{"compound": "ordered SnSe0.5S0.5(011)", "space_group": "Pmc21, no. 26", "method": "r²SCAN+rVV10", "surface energy [J/m²]": 0.38}
{"compound": "Sc2TeS2", "space_group": "Immm, no. 71", "system": "start: r²SCAN", "method": "G0W0's levels and their symmetry (from r²SCAN, with HSE06's spin-orbit coupling)", "margin of the class by G0W0 [eV]": 2.49, "inversion energy by G0W0 (negative if inverted) [eV]": 2.49}
{"compound": "Bi2O2Te", "space_group": "I4/mmm, no. 139", "method": "r²SCAN", "energy of formation [eV per atom]": -0.95}
{"compound": "hexagonal La2O3", "space_group": "P-3m1", "method": "r²SCAN, harmonic", "lowest optical phonon at Γ (negative if imaginary) by r2SCAN [cm⁻¹]": 102, "highest phonon at Γ without the LO shift by r2SCAN [cm⁻¹]": 441, "lowest phonon among the waves that double the cell (negative if imaginary) by r2SCAN [cm⁻¹]": 62, "most imaginary phonon (negative, or 0 if there is none) by r2SCAN [cm⁻¹]": 0, "top of the phonon spectrum by r2SCAN [cm⁻¹]": 558, "mean phonon frequency by r2SCAN [cm⁻¹]": 253, "experiment": "highest zone-centre phonon 408 cm⁻¹ (single crystal, Raman spectroscopy)"}
{"compound": "GaAlSb2", "space_group": "R3m", "method": "r²SCAN", "shear modulus [GPa]": 33, "Young's modulus [GPa]": 83}
{"compound": "Ir3Zn2Si", "space_group": "Cmmm, no. 65", "method": "r²SCAN", "bulk modulus [GPa]": 250}
{"compound": "HfGeTe4", "space_group": "Cmc21, no. 36", "method": "rev-vdW-DF2", "calculated band gap [eV]": 0.23, "experiment": "optical gap 0.6 eV (assuming an indirect gap, at room temperature, from a Tauc plot of absorption)"}
{"compound": "ZnAlPS", "space_group": "R3m, no. 160", "method": "AFQMC on the volume (with the RPA's size correction)", "bulk modulus by AFQMC [GPa]": 83.3, "volume by AFQMC [Å³ per atom]": 20.08, "correction by AFQMC to the volume [%]": 0.1}
{"compound": "LaPt2GaSi(110)", "space_group": "P4/nmm, no. 129", "method": "r²SCAN", "work function [eV]": 3.64}
{"compound": "Zr2ReIn", "space_group": "Fm-3m", "method": "r²SCAN", "calculated band gap [eV]": 0.00}
{"compound": "Ca5P8", "space_group": "C2/m", "method": "r²SCAN+rVV10", "bulk modulus [GPa]": 59}
{"compound": "Ti3InO", "space_group": "Pm-3m", "method": "r²SCAN", "density [g/cm³]": 6.14, "energy above competing phases [meV/atom]": 52, "cohesive energy [eV/atom]": 5.10, "states at Fermi level [per eV per atom]": 0.64}
{"compound": "zinc-blende InP(210)", "space_group": "F-43m, no. 216", "method": "r²SCAN", "surface energy [J/m²]": 0.93, "experiment": "InP (F-43m): surface energy 0.86 J/m² ((110) face, fracture surface energy)"}
{"compound": "NbMn6Ge6", "space_group": "P6/mmm, no. 191", "method": "r²SCAN", "energy of formation [eV per atom]": -0.19}
{"compound": "CuMg2AlSe4", "space_group": "I-42m, no. 121", "method": "r²SCAN", "density [g/cm³]": 3.95, "energy above competing phases [meV/atom]": 18, "cohesive energy [eV/atom]": 3.72}
{"compound": "BaCu3S3", "space_group": "Pm-3n, no. 223", "method": "HSE06 with spin-orbit coupling", "narrowing of HSE06's band gap by spin-orbit coupling [eV]": 0.00}